First-principles data

r2SCAN gives Na2SiS3 (Cmc21) a V/N of 23.9 Å3/atom.
r2SCAN+rVV10 predicts that barium strontium carbide (Ba3SrC6) (P1) has a V/N of 19.5 Å3/atom.
PBEsol gives C40 niobium digermanide a V/N of 15.9 Å3/atom.
Measurements on Cu3AsS4 (Pmn21) find a volume of 18.27 Å³/atom (diffraction). HSE06+D3 predicts that Cu3AsS4 (I-42m) has a V/N of 17.6 Å3/atom.
r2SCAN predicts that Ca6Te2O13 (P1) has a V/N of 13.8 Å3/atom.
r2SCAN+rVV10 predicts that Ba2Ga intermetallic (Pnma) has a V/N of 39.0 Å3/atom.
HSEsol predicts that Ag6Re2O8TeSe (P21) has a V/N of 19.9 Å3/atom.
r2SCAN predicts that hafnium copper silicide (HfCu2Si2) (P4/nmm) has a V/N of 14.3 Å3/atom.
r2SCAN predicts that mercury gallium oxide (HgGa2O4) (C2/m) has a V/N of 12.0 Å3/atom.
r2SCAN gives La12YSn2VO24 (R-3) a V/N of 17.2 Å3/atom.
r2SCAN+rVV10 predicts that La9C56 (C2/m) has a V/N of 12.1 Å3/atom.
r2SCAN+rVV10 gives Y2Th4SnSe12 (C2/m) a V/N of 32.0 Å3/atom.
r2SCAN gives tantalum tungsten carbide (Ta4WC4) (P4/nmm) a V/N of 11.7 Å3/atom.
r2SCAN predicts that lanthanum cobalt silicide (LaCoSi) (P4/nmm) has a V/N of 20.2 Å3/atom.
r2SCAN gives platinum aluminum tin germanide (Pt8AlSnGe6) (Pm) a V/N of 16.7 Å3/atom.
r2SCAN gives NaTcO3 (P21/m) a V/N of 10.8 Å3/atom.
r2SCAN gives Ba4GeSe2 (I-42d) a V/N of 36.0 Å3/atom.
As measured, Hg3Tl (Pm-3m) has a volume of 24.72 Å³/atom (diffraction). r2SCAN gives Hg3Tl intermetallic (Cmcm) a V/N of 28.0 Å3/atom.
Experimentally, La2O3 (Ia-3) has a volume of 18.62 Å³/atom (diffraction). r2SCAN gives La2O3 (P63mc) a V/N of 16.7 Å3/atom.
In the lab, ZrTe (P-6m2) shows a volume of 23.68 Å³/atom (diffraction). r2SCAN predicts that ZrTe (P4/nmm) has a V/N of 26.3 Å3/atom.
r2SCAN predicts that Ba2InNbO6 (Fm-3m) has a V/N of 14.3 Å3/atom.
Experiment gives Ca3SiO (Pnma) a volume of 20.98 Å³/atom (diffraction). r2SCAN+rVV10 gives orthorhombic inverse perovskite Ca3SiO (Pnma) a V/N of 20.6 Å3/atom.
Experimentally, USi3 (Pm-3m) has a volume of 16.44 Å³/atom (diffraction). PBEsol predicts that USi3 (Pm-3m) has a V/N of 15.8 Å3/atom.
r2SCAN predicts that hafnium zirconium oxide (Hf7ZrO16) (I-4m2) has a V/N of 11.1 Å3/atom.